Calculations on silver thiogallate (AgGaS2) (No. 115) with PET-OMAD-S (machine-learned potential) yield a volume per atom of 21 Å3/atom. In the lab, AgGaS2 (I-42d) shows a volume of 21.30 Å³/atom (diffraction).
Calculations on sidorenkite (CMnNa3O7P) with mBJ yield a maximum atom-resolved spin moment of 4.592 μB.
Calculations on Hf2O8SiW (No. 6) with PBEsol yield a D(E) averaged from about 0.4 eV below to about 0.4 eV above E_F of 0.234 states/eV per atom.
Calculations on full-Heusler AlCo2Fe with MACE-MPA-0 (machine-learned potential) yield a relative energy E_rel (reference: Cmcm structure) of -31.65 meV per atom.
Calculations on shandite-type Ni3S2Tl2 with PBEsol yield a volume per atom of 17 Å3/atom.
Calculations on AgBa2Sb (No. 225) ((110) biaxial strain, ε = -0.5%) with PBE yield a minimum optical phonon frequency ω_min at the Γ point (imaginary modes negative) of 54.52 cm-1.
Calculations on HfZrSe4 (Pmmn) with LDA (remark: doubtful: it includes the strain energy of another functional's geometry) yield a heat of formation of -1.1 eV atom⁻¹.
Calculations on EuGaAl3 (I-4m2) (+2% biaxial strain in the (001) plane) with SevenNet-l3i5 (machine-learned potential) yield an E_strain of 3.496 meV per atom and an average in-plane stress (tensile positive) of 1.267 GPa.
Calculations on COSb2 (No. 187) (P = 15 GPa) with PBEsol yield a unit cell dimension a of 3.165 Å, a c-axis length of 6.309 Å, a theoretical density of 8.240 g/cm^3, a mean NN distance of 2.388 Å and an average distance from the Sb site to its 6 nearest neighbors of 2.415 Å.
With PBEsol, we obtain for CoFeO2 (No. 10) ((100) biaxial strain, ε = -2.25%) a first-shell Co bond distance (max.) of 2.099 Å and a perpendicular strain ε_⊥ along the (100) normal of 2.412 %.
With PBEsol, we obtain for rock-salt yttrium nitride (ε = +1.6% along [110], all other strain components zero) an E_strain of 3.560 meV per atom and a stress along the uniaxial loading direction (positive for tension) of 5.248 GPa.
With GLLB-SC, we obtain for ordered AlP0.75As0.25 (No. 8) (ε_[010] = -3.6%, uniaxial) a computed E_g of 2.0 eV.